Simulation summary

## Mg3BiAs2P in C2/m
r²SCAN+rVV10 results
energy of formation: -0.4 eV per atom

## rhombohedral Fe2RhPdAl4 in No. 166
r²SCAN+rVV10 results
energy of formation: -0.6 eV per atom

## triclinic BeAl2Ge2As4 in No. 1
r²SCAN+rVV10 results
energy of formation: -0.4 eV per atom

## rock-salt barium selenide
r2SCAN meta-GGA results
energy of formation: -2.4 eV per atom
lab value: formation enthalpy -364 kJ/mol (cubic)

## FeAsO4 in C2221
r²SCAN+U+rVV10 results
energy of formation: -1.5 eV per atom
lab value: FeAsO4 (P21/c): formation enthalpy -899 kJ/mol, or -1.553 eV/atom (298.15 K, calorimetry)

## Y4O5 in C2
r²SCAN+rVV10 results
energy of formation: -3.6 eV per atom

## triclinic Sc2ZrSiP2S12 in No. 2
r²SCAN+rVV10 results
energy of formation: -1.1 eV per atom

## triclinic SrLa3Mn3AlSi4B12 in No. 1
r2SCAN meta-GGA results
energy of formation: -0.6 eV per atom

## trigonal Ge5C2F2 in No. 164
r²SCAN+rVV10 results
energy of formation: -0.3 eV per atom

## trigonal AlSi3C3N in No. 156
r2SCAN meta-GGA results
energy of formation: -0.6 eV per atom

## triclinic NiCrO3 in No. 2
r²SCAN+U results
energy of formation: -1.7 eV per atom

## tetragonal LiTi2VN4 in No. 119
r2SCAN meta-GGA results
energy of formation: -1.5 eV per atom

## monoclinic Na2HgZnAs2 in No. 11
r²SCAN+rVV10 results
energy of formation: -0.4 eV per atom

## Y7Ge in P63/mmc
r2SCAN meta-GGA results
energy of formation: -0.2 eV per atom

## tetragonal BaLa3O3 in No. 129
r2SCAN meta-GGA results
energy of formation: -2.6 eV per atom

## CaMn2O4-type manganese(II,III) oxide
r²SCAN+U results
energy of formation: -2.0 eV per atom
lab value: Mn3O4 (spinel): formation enthalpy -1388 kJ/mol

## cubic Fe2IrBe in No. 216
r2SCAN meta-GGA results
energy of formation: -0.2 eV per atom

## triclinic NiFe2V4B7N7Br6Cl8 in No. 1
r²SCAN+rVV10 results
energy of formation: -1.3 eV per atom

## Y3RuSb4 in Pbcm
r²SCAN+rVV10 results
energy of formation: -1.0 eV per atom

## AcBN2 in P-1
r²SCAN+rVV10 results
energy of formation: -1.6 eV per atom

## triclinic La12Cu5AlSi3Se9S19 in No. 1
rev-vdW-DF2 results
energy of formation: -1.6 eV per atom

## NiTeO4 in I41md
r²SCAN+U results
energy of formation: -1.2 eV per atom

## trigonal In2TeS5 in No. 164
r²SCAN+rVV10 results
energy of formation: -0.3 eV per atom

## hexagonal TaNiP in No. 189
r2SCAN meta-GGA results
energy of formation: -0.7 eV per atom

## orthorhombic lithium ozonide (LiO3) in No. 44
r2SCAN meta-GGA results
energy of formation: -0.7 eV per atom

## Ti6VFe5N2 in R-3m
r2SCAN meta-GGA results
energy of formation: -0.7 eV per atom

## monoclinic AgZn5C3 in No. 7
r2SCAN meta-GGA results
energy of formation: 0.0 eV per atom

## orthorhombic Au2SbI in No. 59
r²SCAN+rVV10 results
energy of formation: 0.0 eV per atom

## monoclinic HfNb2O7 in No. 15
r²SCAN+rVV10 results
energy of formation: -3.2 eV per atom

## HfMoO5 in P41212
r²SCAN+rVV10 results
energy of formation: -2.8 eV per atom

## triclinic Ga9As8N in No. 1
r2SCAN meta-GGA results
energy of formation: -0.4 eV per atom

## orthorhombic CrGe3 in No. 51
r2SCAN meta-GGA results
energy of formation: 0.1 eV per atom